Compound	Space group	System	Functional	Remark	Result	observed
ordered GeS0.25Se0.75	Pm, No. 6	-	HSE06@PBE	-	computed band gap 1.27 eV	GeS0.25Se0.75 (alloy, Pnma): band gap 1.27 eV (nanostructure, diffuse reflectance)
α-tin selenide	Pnma, No. 62	-	DFT (PBE)	-	harmonic mean of the directional hole effective masses 0.247 m_e	hole mass 0.15 m_e (orthorhombic, density-of-states)
Sn2HfTiO6	P4/mmm	-	DFT (r2SCAN)	-	harmonic mean of the directional hole effective masses 0.367 m_e	-
Sn3CGe2	P3m1, No. 156	-	DFT (PBE)	-	volume per atom 25.3 A^3/atom	-
MnCoNi2	Pmmm	-2.4% uniaxial strain along [100], other dimensions held	DFT (PBEsol)	-	electronic density of states near the Fermi level (within about 0.4 eV) 1.288 states/eV per atom; largest single-site spin moment (m_max) 2.729 μ_B; strain energy 7.724 meV per atom; uniaxial normal stress (compression negative) -9.781 GPa	-
Li2MnCoAs2	P-4m2, No. 115	-1.6% uniaxial deformation along [100]	DFT (PBE)	doubtful	volume per atom 14.9 A^3/atom	-
PdCo2	Immm, No. 71	-	vdW-DF2	doubtful: it relaxed to a cell whose proportions differ from the given one's by over 8%	computed band gap 0.00 eV	-
ScCuSTe	Pmm2, No. 25	-3% uniaxial deformation along [001]	hybrid DFT (HSE06)	doubtful: the gap is so narrow that the bands may be crossed or inverted	computed band gap 0.13 eV	-
triiron silicide (Fe3Si)	Pm-3m, No. 221	cell parameters taken from Fe3Ge	DFT (PBE)	-	lowest optical-branch frequency at the BZ center (negative for an imaginary mode) 188.8 cm⁻¹	-
Rb3Cl2I	P-6m2, No. 187	-	DFT-LDA	-	formation enthalpy -1.95 eV per atom	-
W2CrO9	P-3m1	-	PET-OMAD-S (machine-learned potential)	-	C44 148.7 GPa; polycrystalline Poisson's ratio ν (Hill average) 0.299; longitudinal acoustic velocity (polycrystalline average) 7.761 km/s; isotropic aggregate V_S 4.155 km/s; Debye temperature from elastic constants 587.9 K	-
Pb4SSeTe2	Pmm2	+1.6% biaxial strain in the (010) plane	GFN1-xTB (tight binding)	-	volume per atom 28.2 A^3/atom	-
cadmium silicon arsenide (CdSiAs2)	R3m, No. 160	+2.4% (0001) biaxial strain, out-of-plane dimension fixed	DFT (PBEsol)	-	computed band gap 0.00 eV	unstrained CdSiAs2 (chalcopyrite, I-42d): band gap 1.55 eV
ordered FeGe0.25Si0.75	R3, No. 146	(0001) biaxial strain, ε = +3%	DFT (PBEsol)	-	lattice strain perpendicular to the (0001) planes -1.718 %	-
4H-SiC	P63mc	-	DFT (PBE)	-	harmonic mean of the directional hole effective masses 0.623 m_e	hole mass 1 m_e (4H, density-of-states)
ordered In0.5Al0.5Sb	P-4m2, No. 115	-	DFT (PBEsol)	-	formation enthalpy -0.09 eV per atom	-
bcc iron	Im-3m, No. 229	-	DFT (PBE)	-	bulk modulus K 197 GPa	bulk modulus 167 GPa (α (bcc), 300 K)
ZrS2	Pca21	-	DFT (r2SCAN)	-	volume per atom 20.2 A^3/atom	-
K2Sb2HfS6	P-3, No. 147	-	DFT (PBEsol)	-	computed smallest direct gap 1.795 eV	-
strontium nickel tungstate (Sr2NiWO6)	I4/m, No. 87	-	DFT (PBEsol)	-	net spin moment 0.20 μB per atom	-
Rb2KMnF7	P4/mbm, No. 127	-	PBE+U	-	largest single-site spin moment (m_max) 2.970 μ_B	-
GaAlN2	Cm	-	PET-OMAD-S (machine-learned potential)	-	volume per atom 10.9 A^3/atom	-
ordered ZrS0.25Se1.75	-	two-dimensional crystal, ε_biax = -1.5% in plane	DFT (PBE)	-	mean NN distance 2.656 Å; vertical height h between the lowest and highest atoms 3.281 Å; shortest S–X distance (X in the first shell) 2.554 Å; maximum first-shell S–neighbour separation r_max 2.558 Å	-
cupric oxide (CuO)	P4_2/mmc, No. 131	-	PBE+D3	-	electronic density of states near the Fermi level (within about 0.2 eV) 0.554 states/eV per atom; average v_F 2.983 10⁵ m/s	-